- TaNb2CN2 [Immm]: vdW-DF-cx (remark: doubtful: it includes the strain energy of another functional's geometry) formation energy per atom -1.03 eV atom⁻¹
- Al3P2As [Imm2], (100) surface, 3.9 Å film: HSE06@PBE theoretical minimum direct band gap 3.156 eV
- ordered Li9Si2.5Ge1.5 [#156]: PBE+D3(BJ) average DOS within approximately ±0.4 eV of the Fermi level 0.202 states/eV per atom
- NiRhAs(100) [#129], 3.6 Å film: DFT (LDA) WF 4.87 eV
- Ni [Fm-3m]: DFT (LDA) V/N 10.0 A^3/atom [experiment: volume = 10.94 Å³/atom (293 K, diffraction)]
- SnGe [F-43m]: DFT-PBEsol V/N 28.8 A^3/atom
- ordered InSb0.75As0.25 [#215], Va_As^0, 32-atom cell, from the pure elements: PET-OMat-S (machine-learned potential) E_f 2.26 eV
- beta-Mn2V2O7 [C2/m]: PBEsol0 (remark: not the ground state) highest spin moment of any atom 4.060 μB [experiment: Mn2V2O7 (alpha, triclinic, P-1): ordered moment = 5.19 μB (single crystal, for Mn, 4 K, single-crystal neutron diffraction refinement)]
- InBi2SbTe6, Va_Te^0 (site 6 of 6) in a sheet, 20-atom cell, from the pure elements: PBEsol+D3(BJ) (remark: doubtful: it includes the strain energy of another functional's geometry) E_f 1.12 eV
- NbSiC2 [R3m], Al substituting for Si, 25% Al: DFT-PBE average DOS within approximately ±0.4 eV of the Fermi level 0.353 states/eV per atom
- Ti2PbBaO6 [#25], N_O (site 4 of 4), 8.33% N: DFT-PBEsol net magnetic moment of the simulation cell (spin only) 1 μB, highest spin moment of any atom 0.551 μB
- In5AlAs6 [P1], Si substituting for As (site 4 of 6), 1 in 12: DFT-r2SCAN a 4.218 Å, cell parameter along the b axis 7.440 Å, c 11.30 Å, mean distance between the dopant and its 4 nearest neighbours 2.554 Å, ΔV_atom/V_atom -0.138 %